[PET-MAD-S 1.6 (machine-learned potential)] Sn2PbSi5 (P-42m), -2.25% uniaxial strain along [001], other dimensions held: elastic strain energy = 3.929 meV atom⁻¹, uniaxial stress (tension positive) = -2.171 GPa
[MACE-MPA-0 (machine-learned potential)] tetragonal perovskite barium metaplumbate, +1% (100) biaxial strain: elastic strain energy = 1.829 meV atom⁻¹, average of the two in-plane principal stresses (tension taken as positive) = 1.755 GPa
[AM05] AuNi2Pt3 (#123), at a pressure of 10 GPa: electronic DOS in a window of about ±0.2 eV centered on the Fermi energy = 1.294 states/eV per atom, degree of spin polarisation around EF = -29.21 %, largest local magnetic moment (spin contribution) = 0.623 μB
[HSE06 hybrid DFT] GeTe2 (I4/mmm), on the lattice of SnTe2: electronic DOS in a window of about ±0.2 eV centered on the Fermi energy = 0.350 states/eV per atom
[PET-OMat-S (machine-learned potential)] magnesium acetylide (#136), +1% biaxial strain in (001), no Poisson relaxation: elastic strain energy = 1.937 meV atom⁻¹, average of the two in-plane principal stresses (tension taken as positive) = 2.334 GPa
[r2SCAN meta-GGA] AuLi4 (#139) (remark: without LO-TO splitting): highest optical phonon frequency at Γ = 412 cm⁻¹
[DFT (PBEsol)] NOP (#24), -1% (010) biaxial strain: lowest zone-centre optic mode frequency (negative when imaginary) = 219.7 cm⁻¹, direction-averaged lattice contribution to the thermal conductivity at 300 K = 48.73 W/m·K, mean κ_lat of the monoisotopic crystal at T = 300 K = 48.79 W/m·K
[PET-OMat-S (machine-learned potential)] AuGeLaZn2 (#44): formation energy from the elements = -0.6 eV/atom
[HSE06 hybrid DFT] KMgCuS2 (P2/c), at 3 GPa: lowest zone-centre optic mode frequency (negative when imaginary) = 42.87 cm⁻¹
[DFT (PBEsol)] CdHg5Se3Te3 (P3m1): formation energy from the elements = -0.2 eV/atom
[DFT (PBEsol)] Cd2Fe3Si (#166): c13 = 93.71 GPa, c33 = 261.2 GPa, c44 = 73.69 GPa, largest local magnetic moment (spin contribution) = 2.010 μB, Hill-averaged Poisson ratio = 0.282, polycrystalline longitudinal sound velocity = 5.372 km s⁻¹
[r2SCAN meta-GGA] STe3Zr4 (#6): mean separation ⟨d⟩ between tellurium and its 6 closest neighbors = 2.950 Å, mean separation ⟨d⟩ between sulfur and its 6 closest neighbors = 2.800 Å
[r2SCAN+SOC] CaY3Pt4Mg2 (C2) (remark: doubtful: it includes the strain energy of another functional's geometry): formation energy from the elements = -1.0 eV/atom
[MACE-MPA-0 (machine-learned potential)] Ag4CoNi (#123): B0 = 106 GPa
[DFT (PBEsol)] Au4PtRh4 (#139): magnetic moment per atom = 0.3 μB/atom
[DFT (PBEsol)] B3 magnesium telluride: volume per atom = 33 Å3/atom; vs expt.: MgTe (P63mc): volume = 33.00 Å³/atom (diffraction)
[rSCAN] Ga2Sc (#191): calculated E_gap = 0.0 eV
[SCAN] Ga2S4Sb (#87) (remark: doubtful: it includes the strain energy of another functional's geometry): formation energy from the elements = -0.5 eV/atom
[r2SCAN+rVV10] BaF4Pb (#123): formation energy from the elements = -3.4 eV/atom
[HSE06 hybrid DFT] SrScF5 (P-1): calculated E_gap = 7.7 eV
[SevenNet-0 (machine-learned potential)] HgLa2Pt2 (#71) (remark: doubtful: it relaxed to a cell whose proportions differ from the given one's by over 8%; without LO-TO splitting): highest optical phonon frequency at Γ = 131 cm⁻¹
[revTPSS] Ag2CdS2Se2Ti (#42): calculated E_gap = 0.6 eV
[rev-vdW-DF2] gallium(II) sulfide (#160): calculated E_gap = 1.4 eV; vs expt.: GaS (3-layer polytype, R3m): band gap = 2.53 eV (nanostructure, optical)
[M11] MgO2Zn (#59), at a pressure of 4 GPa: calculated Eg (direct) = 11.46 eV; vs expt.: MgO2Zn (alloy, P63mc): band gap = 4.5 eV (film)